DFT results

When As2CdCuLa (space group P3m1, No. 156) is calculated with HSE06, the calculated energy gap is 0.51 eV.
When interstitial Mn in beta-GaS (space group P63/mmc) is calculated with r2SCAN+rVV10, against HSE06's band edges, the donor CTL below the CB minimum is 0.25 eV, the acceptor level position above Ev is 2.15 eV and the trap depth of the deepest defect level, relative to the nearest band edge is 0.46 eV.
When CdGeTe4Tl2 (space group I-42m, No. 121) is calculated with DD-RSH-CAM, the calculated electronic band gap from the dielectric-dependent range-separated hybrid DD-RSH-CAM is 0.27 eV.
When SSeSn (space group P21/c, No. 14) is calculated with r2SCAN+rVV10, without spin-orbit coupling, averaged at 300 K, over all directions, the mean hole effective mass mh* is 0.89 mₑ.
When calcium metavanadate (CaV2O6) (space group C2/m, No. 12) is calculated with r2SCAN, the K0 is 34 GPa. Experimentally, it has a bulk modulus of 49.1 GPa (powder, high-pressure synchrotron X-ray diffraction).
We ran r2SCAN on CoRu (space group Pmma, No. 51) and found that its crystal density is 10.95 g/cm^3, its energy above the lowest-energy combination of other phases is 183 meV atom⁻¹, its cohesive energy Ec is 5.33 eV/atom and its DOS at the Fermi level is 0.98 per eV per atom.
When 2,5-dithiobiurea (C2H6N4S2) (space group C2/c, No. 15) is calculated with r2SCAN+rVV10, the G-modulus is 5 GPa and the modulus of elasticity in tension is 15 GPa.
We ran r2SCAN on C2MoZr (space group R-3m, No. 166) and found that its magnetic moment is 0.00 Bohr magnetons per atom.
We ran r2SCAN+rVV10 on the (21-30) face of Hf5NiPb3 (space group P63/mcm, No. 193) (without spin polarization) and found that its workfunction is 4.25 eV.
When AlCd2CuS4 (space group I-4, No. 82) is calculated with HSE06, the formation energy is -0.87 eV/atom.
We ran r2SCAN+rVV10 on AgInTe4Zn2 (space group I-4, No. 82) and found that its crystal density is 5.84 g/cm^3, its energy above the lowest-energy combination of other phases is 7 meV atom⁻¹ and its cohesive energy Ec is 2.80 eV/atom.
We ran a search for surface states (r2SCAN) on zinc silicate-III (space group Pnma, No. 62) (face: (2 1 0), atoms: as cut) and found that its calculated energy range of the band gap covered by surface states is 1.05 eV, its calculated band gap narrowing due to occupied surface states is 0.53 eV and its calculated in-gap extent of unoccupied surface states below the bulk CBM is 0.51 eV.